crystal  symmetry  case  functional  remark  result  measured
Mg3Zn4O7  R3m, no. 160  V_O^× (site 4 of 7), cell size N_atoms = 42  HSE06@PBE  -  computed widest band gap in the vicinity of the Fermi level 1.523 eV; computed ε(lowest unoccupied) − ε(highest occupied) 1.523 eV  -
body-centered cubic Ta(110) surface  -  film thickness 14.1 Å  DFT (r2SCAN)  -  vacuum work function 4.83 eV  work function = 4.8 eV (bcc, (110) face)
alpha-Ti  P63/mmc, no. 194  -  DFT (PBE)  -  a 2.934 Å; lattice parameter c 4.641 Å; mass density 4.595 g cm⁻³; mean nearest-neighbour distance 2.873 Å; minimum atomic pair distance r_min 2.873 Å  a = 2.95, c = 4.72 Å, density = 4.508 g/cm³ (α (hcp), 298 K)
YSc2AlN4  R3m, no. 160  V_Al^×, cell size N_atoms = 32  DFT-LDA  -  mean outward displacement of first-shell atoms from the defect site 0.134 Å; maximum displacement of a host atom from its unrelaxed position 0.148 Å  -
Sn2S3Se  Pmn21, no. 31  2D slab, 1L  PBE+D3(BJ)  -  ΔH_f -0.40 eV/atom  -
Cs  Im-3m, no. 229  -  PET-OMAD-S (machine-learned potential)  -  mean atomic volume 108.1 Å^3/atom  volume = 110.45 Å³/atom (5 K, diffraction)
Ca3Zn3B2N6  I4mm  -  MACE-MPA-0 (machine-learned potential)  -  highest zone-center phonon frequency of the computed cell 1709 cm⁻¹  -
Ge4S2TeSe  Pc  -  GLLB-SC  -  conduction-band effective mass 0.33 m₀  -
HfZrCN  R3m, no. 160  S_N, 1 out of 7  DFT (PBE)  -  density of states N(E) averaged over approximately E_F ± 0.4 eV 0.251 states/eV per atom  -
RuCoSi2Sb2  R3m, no. 160  -  SevenNet-l3i5 (machine-learned potential)  without LO-TO splitting  highest-frequency Γ mode without LO–TO splitting 288 cm⁻¹  -
Mg2SnZnO4  Cmmm, no. 65  -  DFT (r2SCAN)  -  mass density 5.402 g cm⁻³; mean nearest-neighbour distance 2.186 Å; a 6.414 Å; unit-cell parameter b 9.060 Å; lattice parameter c 3.139 Å; average bond length from Mg to its 6 closest atoms 2.255 Å  -
Cs2AgBiF6  Fm-3m, no. 225  Pb_Ag, 1 out of 4  DFT (PBEsol)  -  computed widest band gap in the vicinity of the Fermi level 2.456 eV; computed ε(lowest unoccupied) − ε(highest occupied) 0.000 eV  -
PtBiTe(001) surface  P213, no. 198  film thickness 10.2 Å  PET-MAD-S 1.6 (machine-learned potential)  -  E_surf 0.45 J/m²  -
Pd3Ni  C2/c  (001) surface, 8.8 Å film  DFT (r2SCAN)  -  magnetic moment 0.52 μ_B/atom  -
Ba2TiPbO6  Fm-3m, no. 225  Ni_Pb, 1 out of 4  DFT (PBEsol)  -  computed widest band gap in the vicinity of the Fermi level 0.893 eV; computed ε(lowest unoccupied) − ε(highest occupied) 0.893 eV  -
CuAu-ordered Ga2PAs  -  V_As^×, cell size N_atoms = 32  DFT (PBE)  doubtful  cell spin magnetic moment 0.039 μB; largest local spin magnetic moment μ_spin 0.002 μB  -